Simulation summary

- ordered Si<sub>0.5</sub>Sn<sub>0.5</sub> (P3m1), (0001) biaxial strain, ε = -0.5%: GFN1-xTB (tight binding) V/N 27.2 Å³ per atom
- zinc-blende GaSb (F-43m): PET-OMat-S (machine-learned potential) V/N 30.0 Å³ per atom
- goethite (HFeO<sub>2</sub>) (Pnma), (001) biaxial strain, ε = -0.75%: DFT (PBE) (remark: not the ground state) maximum local spin moment 3.453 Bohr magnetons, mean in-plane stress σ<sub>∥</sub> (positive = tensile) -1.255 GPa; vs experiment: unstrained HFeO2 (α (goethite), Pnma): ordered moment = 4 μB (for Fe)
- cubic perovskite PbSnO3 (Pm-3m), at 6 GPa: DFT (PBEsol) (remark: without LO-TO splitting) maximum zone-center phonon frequency (no LO-TO splitting) 728 cm-1
- Ta<sub>5</sub>VC<sub>6</sub> (Pmmm): PET-MAD-S 1.6 (machine-learned potential) B<sub>0</sub> 254 GPa
- SnS<sub>2</sub> (I-42d), +2.4% shear deformation between [001] and [110]: DFT-LDA avg. NN distance r<sub>NN</sub> 2.398 Å, shortest center-to-vertex distance in the Sn coordination polyhedron 2.397 Å, distance from tin to the furthest atom in its first coordination sphere 2.405 Å
- Hg<sub>2</sub>Cd<sub>5</sub>S<sub>6</sub>Te (R3m): Stillinger-Weber (force field) lowest zone-centre optic mode frequency (negative when imaginary) 29.23 cm-1
- InGaPAs (R3m), biaxially strained by +1.5% in the (0001) plane, cell otherwise fixed: GFN1-xTB (tight binding) elastic strain energy 4.737 meV per atom, mean in-plane stress σ<sub>∥</sub> (positive = tensile) 1.996 GPa
- Ba<sub>3</sub>V<sub>2</sub>Si<sub>4</sub>O<sub>14</sub> (C2): r2SCAN meta-GGA maximum local spin moment 1.950 Bohr magnetons
- Hf<sub>2</sub>Mo<sub>2</sub>C<sub>3</sub> (R3m), biaxially strained by +3% in the (11-20) plane, cell otherwise fixed: DFT (PBE) avg. NN distance r<sub>NN</sub> 2.190 Å, shortest center-to-vertex distance in the C coordination polyhedron 2.051 Å, distance from carbon to the furthest atom in its first coordination sphere 2.413 Å
- ordered Ge<sub>0.75</sub>Si<sub>0.25</sub> (P-6m2), +2% uniaxial strain parallel to [0001]: DFT-LDA (remark: without LO-TO splitting) maximum zone-center phonon frequency (no LO-TO splitting) 448 cm-1
- SnSi2CGe2 (P3m1), -3% uniaxial strain along [0001]: DFT (PBEsol) V/N 19.2 Å³ per atom
- As2PI (P3m1): PBE+D3(BJ) near-Fermi-level density of states (DOS, window half-width ≈ 0.4 eV) 0.399 states/eV per atom
- wurtzite MgTe, (11-20) biaxial strain, ε = +1%: HSE03 calculated direct band gap 2.978 eV; vs experiment: unstrained MgTe (β, wurtzite, P63mc): band gap = 3.49 eV (direct)
- Ba2WReO6 (Fm-3m): CHGNet 0.3.0 (machine-learned potential) B<sub>0</sub> 139 GPa
- AlInGa2O6 (Cm): MACE-MPA-0 (machine-learned potential) formation enthalpy -2.14 eV atom⁻¹
- Hf2ZrO6 (P-3m1), at 10 GPa: r2SCAN meta-GGA a-axis length 3.532 Å, cell length c 8.652 Å, density 9.665 g/cc, avg. NN distance r<sub>NN</sub> 2.154 Å, shortest center-to-vertex distance in the Zr coordination polyhedron 2.170 Å, distance from zirconium to the furthest atom in its first coordination sphere 2.187 Å
- ZB InAs, +2% uniaxial strain parallel to [001]: PBE+D3(BJ)+SOC V/N 29.3 Å³ per atom; vs experiment: unstrained InAs (F-43m): volume = 27.79 Å³/atom (diffraction)
- TaNbS<sub>2</sub>Te<sub>2</sub> (P-6m2): PBE+D3(BJ) formation enthalpy -0.77 eV atom⁻¹
- Sc5C3N (P63mc): DFT (PBE) (remark: doubtful: it includes the strain energy of another functional's geometry) formation enthalpy -0.69 eV atom⁻¹
- Nb<sub>3</sub>Te<sub>4</sub> (P6<sub>3</sub>/m): vdW-DF near-Fermi-level density of states (DOS, window half-width ≈ 0.4 eV) 0.531 states/eV per atom
- MgCd<sub>2</sub>ZnSe<sub>4</sub> (Pm): DFT (PBEsol) energy relative to the ordered Amm2 structure 4.668 meV per atom
- ZrSc<sub>5</sub>N<sub>6</sub> (C2/m): LDA (VWN) near-Fermi-level density of states (DOS, window half-width ≈ 0.4 eV) 0.127 states/eV per atom
- Ca2Rh3Co2B4 (Fmmm): DFT (PBE) net magnetic moment μ 0.00 μB/atom